First-principles data

Task: estimate the PBEsol result for cubic Na4BrCl3 (Pm-3m, no. 221).
Answer: mean electronic relative permittivity 2.656, long-wavelength refractive index (mean over directions) 1.630 and birefringence (extraordinary less ordinary index) 0.000

Q: What does PBEsol give for zinc-blende aluminium phosphide?
A: The mean electronic relative permittivity is 8.334, the long-wavelength refractive index (mean over directions) is 2.887 and the birefringence (extraordinary less ordinary index) is 0.000.
In the lab, AlP (F-43m) shows an electronic permittivity of 7.5 (300 K) and a refractive index of 3 (zincblende, at 500 nm).

Q: What does PBEsol give for monoclinic GeSn2Si3N8 (Pm, no. 6)?
A: The mean electronic relative permittivity is 5.154 and the long-wavelength refractive index (mean over directions) is 2.270.

Q: What does PBEsol give for monoclinic CaY2Te2Se2 (P2/m, no. 10) (remark: doubtful)?
A: The mean electronic relative permittivity is 8.038 and the long-wavelength refractive index (mean over directions) is 2.835.

Task: estimate the PBEsol result for Mg2SiGeO6 (Cm).
Answer: mean electronic relative permittivity 3.176 and long-wavelength refractive index (mean over directions) 1.782

Task: estimate the PBE result for tetragonal zirconium titanate (I4_1/amd, no. 141).
Answer: mean electronic relative permittivity 5.192, long-wavelength refractive index (mean over directions) 2.279 and birefringence (extraordinary less ordinary index) 0.173
Experimentally, ZrTiO4 (Pbcn) has a refractive index of 2.2 (film, at 500 nm).

Q: What does PBEsol give for tetragonal PbTiO3 (P4mm)?
A: The mean electronic relative permittivity is 7.191 and the long-wavelength refractive index (mean over directions) is 2.682.
Measurements on it find an electronic permittivity of 6.25 and a refractive index of 2.668 (ceramic, at 633 nm, 300 K, ellipsometry).

Task: estimate the PBEsol result for rhombohedral Na2GeTeO6 (R3, no. 146).
Answer: mean electronic relative permittivity 3.298, long-wavelength refractive index (mean over directions) 1.816 and birefringence (extraordinary less ordinary index) -0.233

Q: What does PBEsol give for monoclinic InGa2Al3AsP5 (Cm, no. 8)?
A: The mean electronic relative permittivity is 9.692.

Task: estimate the r2SCAN result for GaAl2B5N8 (Pm).
Answer: mean electronic relative permittivity 4.697 and long-wavelength refractive index (mean over directions) 2.167

Task: estimate the PBE result for orthorhombic GaAlN2 (Pmn2_1, no. 31).
Answer: mean electronic relative permittivity 5.163 and long-wavelength refractive index (mean over directions) 2.272
As measured, Al0.5Ga0.5N (alloy, P63mc) has an electronic permittivity of 4.4 (film, in the basal plane, infrared ellipsometry).

Task: estimate the LDA result for zinc-blende boron arsenide.
Answer: mean electronic relative permittivity 9.856, long-wavelength refractive index (mean over directions) 3.139 and birefringence (extraordinary less ordinary index) 0.000
When it is measured, the refractive index is 3.04 (at 908 nm, Fabry-Perot interference).